First-principles data

We ran PET-OMat-S (machine-learned potential) on LiAu<sub>2</sub>SbS<sub>4</sub> in I-4 and found that its volume is 23 Å³/atom.

When Ti<sub>2</sub>TaAlC<sub>2</sub> in P6<sub>3</sub>mc is calculated with rev-vdW-DF2, the volume is 13 Å³/atom.

We ran PET-OMat-S (machine-learned potential) on NaBaP in P4/nmm and found that its volume is 29 Å³/atom. Measurements on NaBaP (P-62m) find a volume of 28.37 Å³/atom (diffraction).

When CSe in P213 is calculated with vdW-DF-C09, the volume is 21 Å³/atom.